Simulation summary

Q: What does HSE06 give for a (100) slab of perovskite gadolinium nickelate (space group Pnma) (5.5 Å film)?
A: The maximum spin magnetic moment on a single atom is 6.923 μ_B.

Task: estimate the PBEsol result for the (11-20) surface of Nb2CSb (space group R-3m) (9.8 Å film).
Answer: WF 4.02 eV

Task: estimate the PBEsol result for a silicon dopant on a phosphorus site (Si_{P}) in Ga4NPAs2 (space group Pmm2) (1 in 4).
Answer: substitutional energy 1.45 eV

Task: estimate the AM05 result for a lead dopant on a scandium site (Pb_{Sc}) (site 2 of 4) in YSc4InN6 (space group Pm) (1 in 16).
Answer: calculated largest eigenvalue gap in the neighborhood of the Fermi level 0.517 eV and calculated E_gap (HOMO-LUMO) 0.000 eV

Q: What does LDA give for a (11-20) slab of Sc4InC2S (space group P-6m2) (8.4 Å film) (remark: doubtful: it includes the strain energy of another functional's geometry)?
A: The surface energy per unit area is 1.72 J m⁻².

Q: What does HSE06 give for Mo substituting for Mg in chalcopyrite MgSiAs2 (space group I-42d) (1 in 10)?
A: The unit-cell parameter a is 5.862 Å, the c is 10.86 Å, the average of the 4 shortest interatomic distances from the doping site is 2.473 Å and the relative variation of the volume per atom is -0.430 %.

Q: What does r2SCAN give for a neutral mercury vacancy defect (Vac_{Hg}) (next to 3 Se and 1 Te) in HgZnSeTe (space group R3m) (32-atom cell)?
A: The mean radial shift ⟨Δr⟩ of the defect's first neighbours (negative if inward) is -0.224 Å and the maximum change in position of a host atom is 0.256 Å.

Task: estimate the LDA result for Zr2TiC3 (space group I4/mmm).
Answer: DOS within ~0.4 eV of E_F 0.163 states/eV per atom

Q: What does PET-OMat-S (machine-learned potential) give for a tin dopant on a gallium site (Sn_{Ga}) (site 2 of 2) in TiAl3-type HfGa3 (1 in 27)?
A: The substitutional energy is 0.32 eV.

Task: estimate the HSE06 result for La6PdPt3Ge4 (space group C2).
Answer: calculated energy band gap 0.00 eV

Q: What does r²SCAN+rVV10 give for a neutral oxygen interstitial defect (O_{i}) in Pd3Ni3GeSi5 (space group P4mm) (48-atom cell)?
A: The DOS within ~0.4 eV of E_F is 0.290 states/eV per atom.

Task: estimate the vdW-DF2 result for Fe substituting for Co in MnCoNi2 (space group P4/mmm) (25% Fe).
Answer: DOS within ~0.4 eV of E_F 1.302 states/eV per atom, spin polarisation in the vicinity of the Fermi level 18.74 %, total spin magnetic moment of the cell 18.57 μ_B and maximum spin magnetic moment on a single atom 2.519 μ_B

Task: estimate the rVV10 result for SrBiAsS6 (space group P312) (remark: doubtful: it includes the strain energy of another functional's geometry).
Answer: ΔH_mix relative to SrBi2S6 (P-31m) and SrAs2S6 (P-31m) 12.89 meV atom⁻¹

Q: What does PBEsol give for a manganese dopant on a ruthenium site (Mn_{Ru}) in Mg2RuH4 (space group Cmcm) (1 in 8)?
A: The total spin magnetic moment of the cell is 1 μ_B and the maximum spin magnetic moment on a single atom is 0.767 μ_B.

Q: What does r2SCAN give for Hf2Nb2VC5 (space group R-3m)?
A: The unit-cell parameter a is 3.186 Å and the c is 38.43 Å.

Q: What does rev-vdW-DF2 give for a lead dopant on a gallium site (Pb_{Ga}) in TiNbMoGa (space group P4mm) (1 in 8)?
A: The DOS within ~0.4 eV of E_F is 0.544 states/eV per atom.

Task: estimate the DD-r²SCANH result for a bismuth dopant on a sulfur site (Bi_{S}) in orthorhombic silicon(IV) sulfide (1 in 32).
Answer: calculated largest eigenvalue gap in the neighborhood of the Fermi level 2.921 eV, calculated E_gap (HOMO-LUMO) 2.921 eV, total spin magnetic moment of the cell 1 μ_B and maximum spin magnetic moment on a single atom 0.423 μ_B

Q: What does r2SCAN give for KTlSe3 (space group Cmc21)?
A: The unit-cell parameter a is 7.608 Å, the lattice parameter b is 10.51 Å and the c is 7.580 Å.

Task: estimate the PBEsol result for a rhodium dopant on a silicon site (Rh_{Si}) in diplatinum silicide (Pt2Si) (space group I4/mmm) (1 in 8).
Answer: unit-cell parameter a 4.019 Å, c 5.746 Å, average of the 8 shortest interatomic distances from the doping site 2.559 Å and relative variation of the volume per atom 1.177 %

Q: What does HSE06 give for a molybdenum dopant on a tungsten site (Mo_{W}) in V6WGe (space group Pm-3) (1 in 4)?
A: The substitutional energy is 0.00 eV.

Q: What does r2SCAN give for Zr2TiIr2In3 (space group Amm2)?
A: The unit-cell parameter a is 3.204 Å, the lattice parameter b is 12.97 Å, the c is 7.452 Å, the crystallographic density D_x is 10.29 g cm⁻³, the ⟨d_NN⟩ is 2.783 Å and the minimum distance between any two atoms is 2.686 Å.

Q: What does PBEsol+DMFT give for neutral iron on the gallium site (Fe_{Ga}) (next to 1 Fe, 1 Ga and 2 Ir) in Y2FeIrGa4 (space group Amm2) (32-atom cell) (remark: not the ground state)?
A: The largest long-lived d-shell local moment in the paramagnetic state is 2.237 μ_B and the largest equal-time local magnetic moment of any d shell is 2.592 μ_B.

Q: What does HISS+SOC give for a (010) slab of zirconium oxide (ZrO2) (space group C2/m) (11.8 Å film)?
A: The E_vac − E_CBM is 1.93 eV.
Experiment gives ZrO2 (phase not stated) an electron affinity of 2.4 eV.

Task: estimate the r2SCAN result for calcium titanium oxide (CaTiO3) (space group Imma).
Answer: unit-cell parameter a 5.422 Å, lattice parameter b 7.601 Å and c 5.431 Å

Task: estimate the PET-OMAD-S (machine-learned potential) result for the (10-10) surface of PtAg5 (space group P-62m) (12.8 Å film).
Answer: surface energy per unit area 1.20 J m⁻²

Task: estimate the r2SCAN result for a neutral O interstitial in CaAg2Cu9 (space group C2/m) (36-atom cell, from the pure elements).
Answer: formation energy -1.12 eV

Q: What does PBEsol give for Fe6Co5Ni (space group P-3m1)?
A: The incompressibility is 213 GPa.

Q: What does PBEsol give for Bi substituting for Ba (10-fold site) in Ba3SiO5 (space group I4/mcm) (1 in 12)?
A: The total spin magnetic moment of the cell is 1 μ_B.

Q: What does WC give for an arsenic dopant on a gold site (As_{Au}) in Ba2AuS3 (space group C2/m) (1 in 5)?
A: The DOS within ~0.4 eV of E_F is 0.104 states/eV per atom.

Task: estimate the r2SCAN result for a (110) slab of LiMoOsAl (space group F-43m) (10.6 Å film).
Answer: calculated energy band gap 0.00 eV

Task: estimate the MGGAC result for InGa3N4 (space group P-4m2).
Answer: calculated largest eigenvalue gap in the neighborhood of the Fermi level 1.474 eV and calculated E_gap (HOMO-LUMO) 1.474 eV
In the lab, In0.25Ga0.75N (alloy, wurtzite, P63mc) shows a band gap of 2.71 eV (film, spectroscopic ellipsometry).

Q: What does r2SCAN give for a neutral indium vacancy defect (Vac_{In}) (site 5 of 8) in In8N7As (space group Pm) (32-atom cell, from the pure elements) (remark: doubtful: the cell, or its vacuum, may be too small for this result)?
A: The formation energy is 4.94 eV.